Simulation summary

tetragonal YC2, -2% biaxial strain in the (001) plane / rSCAN / calculated band gap 0.00 eV [measured: unstrained YC2 (I4/mmm): band gap = 0 eV (a metal, no gap)]
Ag1 Cs2 Li1 O4 Th1 (space group Cm), on the lattice of Rb2LiAgThO4 / LDA / calculated band gap 2.59 eV
Cr1 Cu2 O2 (space group P-3m1) / r2SCAN (remark: not the ground state) / calculated band gap 0.00 eV
stannite Cu2ZnSiTe4 (space group I-42m), +2.4% biaxial strain in the (100) plane, other dimensions held / HSE06 / calculated band gap 1.00 eV [measured: unstrained Cu2ZnSiTe4 (tetragonal, I-42m): band gap = 1.47 eV]
B2 CoFe (space group Pm-3m) / LDA / calculated band gap 0.00 eV [measured: CoFe (phase not stated): band gap = 0 eV (metallic, no gap)]
Ba2 O6 Pd1 Y1 (space group Fm-3m) / r2SCAN+rVV10 / calculated band gap 0.00 eV
Na1 Rb1 Te1 (space group F-43m) / HSE06 / calculated band gap 2.65 eV
B2 CoGa (space group Pm-3m), +1% uniaxial strain along [001] / HSE06 / calculated band gap 0.00 eV
Al1 Ga7 N4 P4 (space group P3m1) / vdW-DF3-opt2 / calculated band gap 0.00 eV
Li1 Pb1 Rh1 Ti1 (space group F-43m), on the lattice of LiZrRhPb / DD-r2SCANH / calculated band gap 1.19 eV
NaSbW2O8 (space group I-4) / r2SCAN0 / calculated band gap 4.22 eV
C1 Y2 (space group P63/mmc) / r2SCAN+SOC / calculated band gap 0.00 eV [measured: C1 Y2 (R-3m): band gap = 0 eV (metallic, no gap)]